{"compound": "ordered Ta0.5Nb0.5Ru", "space_group": "P4/mmm", "system": "-1.6% (001) biaxial strain", "method": "PET-OMat-S (machine-learned potential)", "volume [Å³/atom]": 15.9}
{"compound": "face-centered cubic iridium", "observed": "volume = 14.15 Å³/atom (diffraction)", "method": "WC", "volume [Å³/atom]": 14.2}
{"compound": "scandium aluminate", "space_group": "R32", "observed": "ScAlO3 (Pnma): volume = 9.30 Å³/atom (293 K, diffraction)", "method": "DFT (r2SCAN)", "volume [Å³/atom]": 10.1}
{"compound": "CsCl-type LiPb", "system": "uniaxial strain ∥ [110]: -2.4%", "observed": "unstrained LiPb (Pm-3m): volume = 21.84 Å³/atom (diffraction)", "method": "PET-MAD-S 1.6 (machine-learned potential)", "volume [Å³/atom]": 22.1}
{"compound": "wurtzite lithium fluoride", "observed": "LiF (Fm-3m): volume = 8.17 Å³/atom (diffraction)", "method": "rSCAN", "volume [Å³/atom]": 9.9}
{"compound": "ordered Cd0.5Zn0.5Te", "space_group": "P-4m2", "method": "PET-MAD-S 1.6 (machine-learned potential)", "volume [Å³/atom]": 31.7}
{"compound": "Bi2TaSbO8", "space_group": "Pmmm", "method": "MACE-MPA-0 (machine-learned potential)", "volume [Å³/atom]": 14.7}
{"compound": "CuAu-ordered GaAs0.5Sb0.5", "space_group": "P-4m2", "system": "uniaxial strain ∥ [001]: +4.5%", "method": "DFT (PBE)", "volume [Å³/atom]": 27.3}
{"compound": "LuHfNbAl", "space_group": "Pmm2", "method": "PET-OMat-S (machine-learned potential)", "volume [Å³/atom]": 21.1}
{"compound": "CsCl-type LaZn", "space_group": "Pm-3m", "observed": "volume = 26.37 Å³/atom (diffraction)", "method": "AM05", "volume [Å³/atom]": 25.1}
{"compound": "WSn3Se8", "space_group": "P-3m1", "method": "rev-vdW-DF2", "volume [Å³/atom]": 25.6}
{"compound": "Nb2Mo2CO3", "space_group": "P3m1", "method": "PET-MAD-S 1.6 (machine-learned potential)", "volume [Å³/atom]": 10.7}